Compound & Space group & System & Functional & Remark & Result & measured \\
\hline
CsSb2O4(PO4) & C2/m & - & r2SCAN & - & electronic permittivity by r2SCAN 2.87 & - \\
NiAs-type TiSb & P6₃/mmc & - & r2SCAN & - & formation energy -0.6 eV per atom & formation enthalpy = -127 kJ/mol (give or take 0.025, at 298 K, by direct synthesis calorimetry) \\
PdSbTe & P213 & - & r²SCAN+rVV10 & - & bulk modulus 91 GPa & - \\
orthorhombic La₂ZrS₅ & Pnma & - & r2SCAN & - & shear modulus 40 GPa; Young's modulus 102 GPa & - \\
trigonal BaAg₂S₂ (10-11) surface & P-3m1 & - & r²SCAN+rVV10 & - & ionization energy 4.2 eV & - \\
rhombohedral Gd₃InO₆ (12-32) surface & R-3 & - & r2SCAN & - & surface energy 1.3 J/m² & - \\
monoclinic Pd₈Au₂Te & C2/m & - & r2SCAN & - & density 13.02 g/cm³; energy above competing phases 6 meV/atom; cohesive energy 3.96 eV/atom; states at Fermi level 0.53 per eV per atom & - \\
cubic Zr₄Rh₂N (1 1 1) surface & Fd-3m & - & the study of adsorption in HSE06 (starting from r²SCAN's structures) & - & adsorption energy of CO by HSE06 -2.939 eV & - \\
tetragonal Sr₈Pd₂₃AuO₃₂ & I-4m2 & - & r2SCAN & - & shear modulus 70 GPa; Young's modulus 184 GPa & - \\
tetragonal Hf₄Fe₄Ge₇ (1 0 0) surface & I4/mmm & - & r2SCAN & on the Ge side of (100), with the saddle 0.92 eV below the gas & barrier to splitting gaseous H2O in r2SCAN 0.00 eV & - \\
monoclinic LaMoBO₆ & P2₁/c & - & r2SCAN & - & magnetic moment 0.0 μB per atom & - \\
orthorhombic BaPd₂Ga & Pmmn & - & r2SCAN & - & bulk modulus 56 GPa & - \\
MgZnSe2 & R3m & - & HSE06 & - & formation energy -1.1 eV per atom & - \\
monoclinic Ba₅SrO₆ & C2/m & - & r2SCAN & - & elongation of the equilibrium shape 1.004; flatness of the equilibrium shape 1; share of the equilibrium shape on its main form of face 67 %; mean surface energy of the equilibrium shape 0.41 J/m²; formation energy of a 5 nm particle -2.712 eV per atom; sphericity of the equilibrium shape 0.81 & - \\
rhombohedral YBe₃As₃ & R-3 & - & r²SCAN+rVV10 & - & density 4.55 g/cm³; energy above competing phases -4 meV/atom; cohesive energy 4.26 eV/atom & - \\
trigonal Ge₂As₂Se₅ & P-3m1 & - & a fit to the RPA's screening (on r²SCAN's bands) & - & inverse range of the screening 1.25 Å⁻¹ & - \\
orthorhombic SrPtSi₂ & Cmcm & - & r²SCAN+rVV10 & - & density 7.10 g/cm³; energy above competing phases 8 meV/atom; cohesive energy 5.26 eV/atom; states at Fermi level 0.39 per eV per atom & - \\
rhombohedral BiFeO₃ & R-3 & - & r²SCAN+U & - & bulk modulus 35 GPa & BiFeO3 (R3c): bulk modulus = 100 GPa (powder, synchrotron XRD in a diamond anvil cell at room temperature) \\
hexagonal LaIr₃Al₂ & P6/mmm & - & r2SCAN & - & magnetic moment 0.0 μB per atom & - \\
Sr3Pd4P4 & Pmmm & - & r2SCAN & - & density 6.19 g/cm³; energy above competing phases -3 meV/atom; cohesive energy 4.26 eV/atom; states at Fermi level 0.26 per eV per atom & - \\
orthorhombic Tb₃PSe₂ (0 1 0) surface & Immm & - & RPBE & on (010), next to P and Tb, at a higher saddle than the lowest, with the bond at 1.61 Å & transition-state energy for splitting N2 in RPBE 2.874 eV & - \\
AgCuCdSiS4 & I-4 & - & HSE06 & - & calculated least direct gap 2.12 eV; calculated band gap with spin-orbit coupling 2.10 eV & - \\
rhombohedral Mg₂P₂Se₆ & R-3 & - & vdW-DF-cx & - & volume 24 Å³ per atom & volume = 23.91 Å³/atom (diffraction) \\
monoclinic Zr₂NiAs (1 1 1) surface & P2₁/m & NM calculation & r2SCAN & - & work function 3.8 eV & - \\
orthorhombic Ba₃Au₈ & Immm & - & r2SCAN & - & magnetic moment 0.0 μB per atom & - \\
orthorhombic TiCu₄ & Pnma & - & r2SCAN & - & bulk modulus 160 GPa & - \\
orthorhombic HfTe₅ & Cmcm & - & r²SCAN+D4 & - & magnetic moment 0.0 μB per atom & - \\
trigonal LiTi₃S₆ & P-3m1 & - & r²SCAN+rVV10 & - & energy of the cheapest swap of two unlike atoms 1.60 eV & - \\
tetragonal LuHfIr₂ & P4/mmm & - & r2SCAN & - & calculated band gap 0.0 eV & - \\
hexagonal BaGeTeO₆ & P-6c2 & - & r²SCAN+rVV10 & - & calculated band gap 3.9 eV & - \\
PbBi4S7 & C2/m & (20-1) surface & r2SCAN & - & surface energy 0.3 J/m² & - \\
Sr3CaSn4O12 & Pm & - & HSE06 & - & formation energy -2.3 eV per atom & - \\